First-principles data

Pb2SnS3 (space group Immm, orthorhombic), ε_biax = +3% in the (001) plane
functional: DFT-PBEsol
volume: 26 Å³/atom

cubic perovskite barium titanium oxide
functional: DFT-PBEsol
volume: 13 Å³/atom
measured: volume 13.61 Å³/atom (diffraction)

HfO2 (hafnium dioxide) (space group P4_2/nmc, tetragonal)
functional: DFT (LDA)
volume: 11 Å³/atom
measured: HfO2 (P21/c): volume 11.53 Å³/atom (diffraction)

NiAs-type chromium(II) telluride
functional: DFT-r2SCAN
volume: 24 Å³/atom
measured: volume 21.31 Å³/atom (diffraction)